Q: What does DFT (PBEsol) give for β-K2SO4-type Ba₂SiO₄?
A: The longest O–neighbour distance in the first coordination sphere is 1.657 angstrom.

Task: estimate the SevenNet-l3i5 (machine-learned potential) result for cubic LiMgF₃ (lithium magnesium fluoride) (Pm3̄m, #221).
Answer: formation enthalpy -3.14 eV/atom

Task: estimate the revTPSS result for CuAl2-type CrSb2 (I4/mcm) (spins alternating (100) planes) (remark: doubtful: it includes the strain energy of another functional's geometry).
Answer: energy relative to the FM-initialized state 58.11 meV per Cr atom

Q: What does DFT (PBEsol) give for orthorhombic ordered Hf₀.₂Zr₀.₈N (Immm, #71)?
A: The formation enthalpy is -1.97 eV/atom.

Task: estimate the SevenNet-0 (machine-learned potential) result for La2WO6 (P212121) (+1% uniaxial strain along [010]).
Answer: cell volume per atom 15.4 A^3/atom
Measurements on unstrained La2WO6 (Pmn21) find a volume of 15.04 Å³/atom (298 K, diffraction).

Q: What does DFT (PBE) give for rhombohedral SrCdF₄ (strontium cadmium fluoride) (R3̄m, #166) (P = 4 GPa)?
A: The cell volume per atom is 14.6 A^3/atom.

Task: estimate the DFT (r2SCAN) result for zinc-blende CdTe (F-43m) (+3% biaxial strain in the (111) plane).
Answer: minimum optical phonon frequency ω_min at the Γ point (imaginary modes negative) 125.4 1/cm

Task: estimate the DFT (PBE) result for monoclinic MgMnO₂ (magnesium manganese oxide) (Cm, #8) (remark: not the ground state).
Answer: cell volume per atom 11.2 A^3/atom